Computed values

Task: estimate the PET-OMAD-S (machine-learned potential) result for PbGe4S2Se3 [R3m, No. 160].
Answer: cell volume per atom 22.0 Å³/atom

Task: estimate the AM05 result for MgIn2 [Cmmm, No. 65].
Answer: cell volume per atom 24.0 Å³/atom

Q: What does DFT-LDA give for Mg3Nb2O8 [C2/m, No. 12] (uniaxially strained by -1.5% along [001])?
A: The cell volume per atom is 11.4 Å³/atom.

Experiment gives unstrained NbRh3 (Pm-3m) a volume of 14.43 Å³/atom (diffraction).
Task: estimate the HSE06 hybrid DFT result for NbRh3 [Pm-3m] (-1% biaxial strain in the (111) plane).
Answer: cell volume per atom 14.0 Å³/atom

Task: estimate the DFT-LDA result for CdAu2Al [P4/mmm].
Answer: cell volume per atom 16.7 Å³/atom

Task: estimate the EAM (force field) result for Ti3Pd [I4/mmm, No. 139] (remark: doubtful: it relaxed to a cell whose proportions differ from the given one's by over 8%).
Answer: cell volume per atom 17.4 Å³/atom

Q: What does HISS give for Nb6MoRh [Cmmm]?
A: The cell volume per atom is 16.8 Å³/atom.

Task: estimate the EAM (force field) result for FePd2Cu [P4/mmm, No. 123].
Answer: cell volume per atom 13.4 Å³/atom

Task: estimate the rSCAN result for NbAuAl [I4mm, No. 107].
Answer: cell volume per atom 16.6 Å³/atom

Task: estimate the DFT (PBEsol) result for rock-salt magnesium selenide [Fm-3m, No. 225] (uniaxially strained by +2.4% along [001]).
Answer: cell volume per atom 20.5 Å³/atom

Q: What does r2SCAN+rVV10 give for TlMnF6 [R-3, No. 148]?
A: The cell volume per atom is 13.5 Å³/atom.

Q: What does TPSSh give for ordered Rb0.5K0.5CaSb [P4mm, No. 99]?
A: The cell volume per atom is 40.8 Å³/atom.

Task: estimate the rVV10 result for SnZr3STe7 [P3m1] (-2.4% biaxial strain in the (0001) plane).
Answer: cell volume per atom 30.2 Å³/atom

Q: What does HSE06 hybrid DFT give for Co4NiPtGa6 [I4/mmm, No. 139]?
A: The cell volume per atom is 12.1 Å³/atom.

Experiment gives unstrained TiAgF6 (P-1) a volume of 14.10 Å³/atom (diffraction).
Task: estimate the r2SCAN meta-GGA result for TiAgF6 [P-1, No. 2] (under biaxial strain of +1.5% in the (001) plane).
Answer: cell volume per atom 14.1 Å³/atom

Task: estimate the OFR2 result for MgCd2WO6 [R3, No. 146] (at a pressure of 10 GPa).
Answer: cell volume per atom 10.9 Å³/atom

Q: What does HSE06 hybrid DFT give for ordered SnSe0.5S1.5 [R-3m, No. 166]?
A: The cell volume per atom is 24.5 Å³/atom.

In experiments on unstrained MnGa2Se4 (I-4), the volume is 24.76 Å³/atom (diffraction).
Q: What does DFT-LDA give for defect chalcopyrite manganese selenogallate (under biaxial strain of -2.4% in the (001) plane)?
A: The cell volume per atom is 22.7 Å³/atom.

Q: What does PET-OMAD-S (machine-learned potential) give for Pb3SnS4 [R-3m]?
A: The cell volume per atom is 25.2 Å³/atom.

Q: What does PET-OMAD-S (machine-learned potential) give for Y3ScP4 [Pm-3m, No. 221]?
A: The cell volume per atom is 21.2 Å³/atom.

Task: estimate the r2SCAN+SOC result for ZrCu2Sn [Fm-3m, No. 225].
Answer: cell volume per atom 16.4 Å³/atom

Task: estimate the WC result for PbNbP2O8 [C2/m, No. 12].
Answer: cell volume per atom 13.6 Å³/atom

Q: What does BEEF-vdW give for rhodium aluminide [Cmme, No. 67]?
A: The cell volume per atom is 14.2 Å³/atom.

Task: estimate the PET-OMat-S (machine-learned potential) result for Ta3VCo2 [Fmm2, No. 42].
Answer: cell volume per atom 14.9 Å³/atom